Q: What does r²SCAN give for CuNi₂Si₄ [R3̄m]?
A: The r2SCAN λ⟨ω²⟩ with spin-orbit correction where applied is 266 meV² and the logarithmic average phonon frequency ω_log in r2SCAN, including any spin-orbit correction is 21.5 meV.

Task: estimate the r²SCAN result for HfTi2Sn [Cmcm].
Answer: largest atomic magnetic moment 0.73 μB, spontaneous magnetization 0.00 T, absolute spin polarisation at the Fermi level 0.00 % and min(E_non-FM) − EFM -23 meV per magnetic atom

Task: estimate the r²SCAN result for CaHfB₂O₆ [R3̄].
Answer: lattice thermal conductivity along the most conductive direction at 300 K (BTE, r2SCAN) 7.74 W/m-K

Task: estimate the r²SCAN result for the (210) surface of A15 V3Sb [Pm-3n].
Answer: surface formation energy 2.25 J m-2

Q: What does r2SCAN+rVV10 give for GaAuZnS₃ [P1]?
A: The bulk elastic modulus is 58 GPa.

Q: What does r²SCAN give for Rh₂Ni [Pnma]?
A: The net spin moment is 0.73 Bohr magnetons per atom.

Q: What does r²SCAN give for the (012) surface of NiPt2 [Pnma]?
A: The surface formation energy is 1.87 J m-2.

Q: What does Boltzmann equation in r2SCAN give for Zn₂CdMgS₄ [I4̄2m]?
A: The Wigner coherence term as a fraction of the total lattice thermal conductivity at 300 K (r2SCAN, Boltzmann transport) is 1.00 %, the ratio of largest to smallest principal lattice thermal conductivity at 300 K from the phonon Boltzmann equation at the r²SCAN level is 1.12, the smallest principal value of the lattice thermal conductivity tensor at 300 K calculated with the r²SCAN functional is 10.2 W/m-K, the average phonon broadening relative to mode frequency at 300 K from the BTE with the r2SCAN functional is 1.34 % and the orientation-averaged phonon thermal conductivity at 300 K from r²SCAN Boltzmann transport calculations is 11.02 W/m-K.

Task: estimate the r²SCAN result for MoNaN₂ [Pbca].
Answer: bulk elastic modulus 56 GPa

Task: estimate the r²SCAN result for Al₄Zn [R3̄m].
Answer: r2SCAN resistivity of a square wire of width 8 nm at 300 K 9.5 μΩ-cm

Task: estimate the r2SCAN+rVV10 result for the (213̄0) facet of Pb₂Pd₃Sb [P6₃/mmc].
Answer: surface formation energy 1.07 J m-2

Q: What does r2SCAN+rVV10 give for the (001) facet of GaZn₂NaTe₄ [I4̄2m]?
A: The surface formation energy is 0.43 J m-2.

Q: What does Boltzmann equation in r2SCAN+rVV10 give for cubic ZnTe?
A: The Wigner coherence term as a fraction of the total lattice thermal conductivity at 300 K (r2SCAN, Boltzmann transport) is 0.71 %, the ratio of largest to smallest principal lattice thermal conductivity at 300 K from the phonon Boltzmann equation at the r²SCAN level is 1.00, the κ_lat along the lowest-conductivity axis (T = 300 K, BTE, r²SCAN) is 20.58 W/m-K, the average phonon broadening relative to mode frequency at 300 K from the BTE with the r2SCAN functional is 1.07 % and the average lattice thermal conductivity at 300 K (r2SCAN+rVV10) is 20.58 W/m-K.
As measured, ZnTe (F-43m) has a thermal conductivity of 18 W/(m K) (300 K).

Q: What does r²SCAN give for FeSi-type RuSi [P213]?
A: The phononic thermal conductivity κph parallel to the crystallographic a axis at 300 K from the BTE at the r2SCAN level is 15.96 W/m-K, the κph(300 K) parallel to b from the Peierls–Boltzmann equation at the r²SCAN level is 15.96 W/m-K, the lattice thermal conductivity κL in the c direction at 300 K from the phonon BTE with the r2SCAN functional is 15.96 W/m-K, the Λ50 at 300 K (phonon BTE, r2SCAN) is 72.3 nm, the direction-averaged phonon thermal conductivity of the isotopically pure crystal at 300 K from the Boltzmann transport equation with r2SCAN is 16.62 W/m-K and the 4ph scattering rate Γ_4ph normalised by the total rate for heat-carrying modes at 300 K (BTE with r2SCAN force constants) is 3.5 %.

Task: estimate the HSE result for Ge₃AsP₂ [C2/m].
Answer: computed E_gap 1.14 eV

Q: What does r²SCAN give for the (112̄3) facet of RuMo₄ [R3̄m]?
A: The surface formation energy is 3.00 J m-2.

Task: estimate the HSE result for Ta₂NiO₆ [P4₂/mnm] (temperature: 300).
Answer: relative contribution of four-phonon processes to the scattering of heat-carrying modes at 300 K, from the Boltzmann transport equation with HSE06 12.0 % and phonon MFP at 50% of cumulative κL at 300 K from the HSE06 Boltzmann transport equation 21.2 nm

Task: estimate the r²SCAN result for the (301) facet of Ag₂Mg₄La [P4₂/mnm].
Answer: surface formation energy 0.96 J m-2

Task: estimate the a fit to the RPA's screening (on r2SCAN's bands) result for AlHg₂AgTe₄ [I4̄].
Answer: range-separation parameter μ 1.13 Å⁻¹

Q: What does r²SCAN give for ZnGeAsP [Cc]?
A: The bulk elastic modulus is 77 GPa.

Q: What does r²SCAN give for BaAs8 [P-1]?
A: The computed E_gap is 0.63 eV.

Task: estimate the r2SCAN+rVV10 result for orthorhombic GaScSr₂O₅.
Answer: net spin moment 0.00 Bohr magnetons per atom

Task: estimate the r2SCAN+rVV10 result for AuPb2Sn [I-42m].
Answer: net spin moment 0.00 Bohr magnetons per atom

Task: estimate the vdW-DF3-opt2 result for Ge2Te3 [P-31m].
Answer: ΔHf -0.03 eV/atom

Task: estimate the r2SCAN+rVV10 result for SnGa₂Te [I4̄2d].
Answer: density 5.43 g/cm^3, ΔE vs. competing phases 41 meV per atom and E_coh 3.18 eV/atom

Q: What does HSE give for AgSrO₂ [C2/m]?
A: The electronic dielectric constant is 5.84, the wavenumber of the lowest optical phonon at the Γ point is 71 cm^-1 and the ω_max(Γ) with LO–TO splitting is 602 cm^-1.

Task: estimate the r²SCAN result for Al₁₃Ba₇ [P3̄m1].
Answer: density 3.99 g/cm^3, ΔE vs. competing phases 30 meV per atom, E_coh 3.32 eV/atom and electronic DOS g(EF) 0.37 per eV per atom
Experimentally, Al13Ba7 (P-3m1) has a density of 3.87 g/cm³ (single crystal, measured density).

Q: What does r²SCAN give for the (001) facet of Fe₃VSi₂ [C2/m]?
A: The surface formation energy is 1.82 J m-2.

Q: What does r²SCAN give for the (0001) facet of hcp Ag [P6₃/mmc]?
A: The surface formation energy is 0.92 J m-2.
In the lab, Ag (phase not stated) shows a mean surface energy of 1.12 J/m² (at melting point).

Q: What does r2SCAN+rVV10 give for CuY₂Ge₃ [Fmmm]?
A: The net spin moment is 0.00 Bohr magnetons per atom.

Task: estimate the r2SCAN+rVV10 result for Ta₅As₄ [I4/m].
Answer: spectral bandwidth of optical hyperbolicity 0.00 eV, CIELAB chroma C*ab 3, lightness index L* 75, a* value 0.00, b* value 3 and minimum plasma frequency over polarization directions 2.31 eV

Q: What does r2SCAN+rVV10 give for RuB₂ [Pnma]?
A: The ΔHf is -0.20 eV/atom.